Calculated properties

NbRuGa2 (space group I-4m2); PBEsol (remark: without LO-TO splitting); ω_max(Γ) 243 cm-1
calcite-type CCdO3; PBEsol (remark: without LO-TO splitting); ω_max(Γ) 1389 cm-1 [observed: highest zone-centre phonon = 1393 cm⁻¹ (powder, Raman at ambient conditions)]
hcp Ru (space group P6_3/mmc, hexagonal), P = 4.5 GPa; PBEsol (remark: without LO-TO splitting); ω_max(Γ) 275 cm-1
hcp Hf (space group P6_3/mmc, hexagonal), P = 3 GPa; LDA (remark: without LO-TO splitting); ω_max(Γ) 121 cm-1
trigonal BeHgTe3Zn (space group P3m1, trigonal); PBEsol (remark: without LO-TO splitting); ω_max(Γ) 460 cm-1
layered CoLiO2; PBEsol (remark: without LO-TO splitting); ω_max(Γ) 586 cm-1 [observed: highest zone-centre phonon = 594 cm⁻¹ (powder, Raman mapping)]
cubic InSb (space group Pm-3m, cubic), lattice fixed to that of RhIn; PBEsol (remark: without LO-TO splitting); ω_max(Γ) 235 cm-1 [observed: unstrained InSb (F-43m): highest zone-centre phonon = 184.8 cm⁻¹]
tetragonal BeCd2SeTe2 (space group I-4m2, tetragonal); PBEsol (remark: without LO-TO splitting); ω_max(Γ) 451 cm-1
trigonal C2HfTa (space group P-3m1, trigonal); SevenNet-0 (machine-learned potential) (remark: without LO-TO splitting); ω_max(Γ) 571 cm-1
2H-MoSSe (space group P63mc), +2% biaxial strain in the (0001) plane; rev-vdW-DF2 (remark: without LO-TO splitting); ω_max(Γ) 421 cm-1 [observed: MoSSe (Janus 2H-type monolayer, P3m1): highest zone-centre phonon = 441 cm⁻¹ (monolayer, 298 K, Raman)]
FeB-type SiTi; PBEsol (remark: without LO-TO splitting); ω_max(Γ) 465 cm-1
alpha-CTa2; PET-MAD-S 1.6 (machine-learned potential) (remark: without LO-TO splitting); ω_max(Γ) 608 cm-1
MoCoAgCu (space group F-43m); EAM (force field) (remark: without LO-TO splitting); ω_max(Γ) 211 cm-1
tetragonal CHfN2Ti2 (space group I4/mmm, tetragonal); r²SCAN (remark: without LO-TO splitting); ω_max(Γ) 636 cm-1
cubic In2Na (space group Fd-3m, cubic); PBEsol (remark: without LO-TO splitting); ω_max(Γ) 185 cm-1
tetragonal MgSe2Zn (space group P-4m2, tetragonal); PBEsol (remark: without LO-TO splitting); ω_max(Γ) 303 cm-1